Computed values

InGa2As3 [P3m1], +0.8% biaxial strain in the (10-10) plane by DFT-PBEsol -> volume 24.8 Å³/atom
ordered Mg₀.₅Zn₀.₅O [R3m] by PBE+D3(BJ) -> volume 12.1 Å³/atom
TiGaSb [Fdd2] by DFT-PBEsol -> volume 17.9 Å³/atom
bcc cesium by DFT-r2SCAN -> volume 122.0 Å³/atom; vs observed: volume 111.66 Å³/atom (78 K, diffraction)
LiLaSb₂O₇ [I-4m2], -1.5% (001) biaxial strain by PET-OMat-S+D3(BJ) (machine-learned potential) -> volume 13.6 Å³/atom
ZrSnSSe3 [P3m1], -2.4% biaxial strain in the (0001) plane by r2SCAN+D3(BJ) -> volume 24.3 Å³/atom
orthorhombic barium orthosilicate, -0.75% (010) biaxial strain by PET-OMAD-S (machine-learned potential) -> volume 15.6 Å³/atom; vs observed: unstrained Ba2SiO4 (Pnma): volume 15.84 Å³/atom (diffraction)
GaAl₂B₂N₅ [R3m], R3m ordering, 0% unlike pairs by DFT-PBEsol -> volume 8.8 Å³/atom
Ag₅BiMnO₆ [P-31c] by PBE+U -> volume 14.5 Å³/atom
ZrMnAu [C2/m] by DFT-PBEsol -> volume 17.2 Å³/atom
HfVN₂ [P4/mmm] by DFT-PBE (remark: doubtful) -> volume 10.4 Å³/atom
InGaAlP₃ [Cm], uniaxial strain ε = +1% along [010] by GFN1-xTB (tight binding) -> volume 23.2 Å³/atom
In₂NTe [R-3m] by PET-OMat-S (machine-learned potential) -> volume 21.0 Å³/atom
PbZrO2Se [P4mm] by PET-OMAD-S (machine-learned potential) -> volume 19.1 Å³/atom
CuO [P63/mmc], at 2 GPa by DFT (LDA) -> volume 10.9 Å³/atom; vs observed: CuO (C2/c) at ambient pressure: volume 10.13 Å³/atom (diffraction)
RbOs₂O₆ β-pyrochlore, uniaxial strain ε = -3% along [001] by DFT-PBEsol -> volume 14.3 Å³/atom; vs observed: unstrained RbOs2O6 (Fd-3m): volume 14.34 Å³/atom (2 K, diffraction)
ordered AlP₀.₅As₀.₅ [R3m], +2.4% (0001) biaxial strain by DFT-PBE -> volume 23.1 Å³/atom
Re₁₁MnC₄ [Amm2] by DFT-PBE -> volume 12.2 Å³/atom
W₃Ti₄MoSi₈ [Pm] by DFT (LDA) -> volume 13.9 Å³/atom
Cd3ZnS2Se2 [R3m], -3% biaxial strain in the (11-20) plane by Stillinger-Weber (force field) -> volume 23.8 Å³/atom
Mn₃Ir [P6₃/mmc], +1.6% (10-10) biaxial strain by DFT-PBE -> volume 11.9 Å³/atom
tetragonal rutile tin dioxide by rigid-ion Morse (force field) -> volume 12.0 Å³/atom; vs observed: volume 11.92 Å³/atom (diffraction)
AuCu3-type YIn₃ [Pm-3m] by DFT-r2SCAN -> volume 24.6 Å³/atom; vs observed: volume 24.33 Å³/atom (diffraction)
In2O3 [C2/m], -1% uniaxial strain along [001] by PET-MAD-S 1.6+D3(BJ) (machine-learned potential) -> volume 13.0 Å³/atom; vs observed: unstrained In2O3 (R-3c): volume 12.61 Å³/atom (diffraction)
perovskite potassium nickel trifluoride by SevenNet-0 (machine-learned potential) -> volume 13.5 Å³/atom
rutile titanium dioxide [P4₂/mnm] by DFT-PBE -> volume 10.7 Å³/atom; vs observed: volume 10.41 Å³/atom (diffraction)
indium(I) iodide (InI) [Cmcm] by DFT-PBEsol -> volume 34.7 Å³/atom; vs observed: volume 37.35 Å³/atom (diffraction)
MnGeS₂ [C2/m], -1.5% (001) biaxial strain by MACE-MPA-0 (machine-learned potential) -> volume 18.7 Å³/atom
3R-MoSSe [R3m], +1% uniaxial strain along [11-20] by MACE-MPA-0+D3(BJ) (machine-learned potential) -> volume 18.8 Å³/atom
ZnB₂I₈ [P-3m1] by PBE+D3(BJ) -> volume 38.2 Å³/atom
ZrMoIr₂Si₂ [Pmc2₁] by DFT-PBEsol -> volume 14.8 Å³/atom
SrIn₂P₂ [P6₃/mmc], uniaxial strain ε = -3% along [0001] by DFT-PBEsol -> volume 25.3 Å³/atom; vs observed: unstrained SrIn2P2 (P63/mmc): volume 25.86 Å³/atom (90 K, diffraction)